When Rb2MnF5 [P4/mmm] (on the lattice of Cs2MnF5) is calculated with PBEsol, the largest on-site spin moment is 3.651 μB, the E_MAE (easy axis > 0) is 0.130 meV atom⁻¹, the magnetocrystalline anisotropy energy density (positive for an easy axis) is 0.989 MJ/m³ and the μ_orb of the most magnetic element is -0.032 μB. In the lab, Rb2MnF5 (P4/mmm) shows an ordered moment of 3.3 μB (for Mn, give or take 0.1, by neutron diffraction, on a powder).
When trigonal SrRuFeO6 [P-31c] is calculated with HSE06, the largest on-site spin moment is 2.749 μB.
When BaCeCo2O6 [P4/mmm] (at 4 GPa) is calculated with optPBE-vdW (remark: doubtful), the largest on-site spin moment is 0.079 μB.
We ran PBEsol+U on LaMnSbO6 [P312] (at 3 GPa) and found that its largest on-site spin moment is 2.870 μB.
We ran SOGGA on rhombohedral KRuF6 (potassium hexafluororuthenate(V)) [R-3] and found that its largest on-site spin moment is 2.068 μB and its median photon energy of the optical transitions is 7.301 eV.
When orthorhombic Cu2FeSiS4 [Pmn21] (AFM ↑↓↑↓) is calculated with TM, the largest on-site spin moment is 3.115 μB and the relative energy ΔE (FM start = 0) is -8.907 meV per Fe atom. Measurements on Cu2FeSiS4 (Pmn21) find an ordered moment of 2.9 μB (for Fe, give or take 0.1, at 2 K, by neutron diffraction, on a powder).
We ran HSE06 on trigonal CsMoSO6 [P312] and found that its largest on-site spin moment is 0.827 μB.
When triclinic C14H12CoN2O10 [P-1] (under 2 GPa pressure) is calculated with LC-ωPBE, the largest on-site spin moment is 2.685 μB.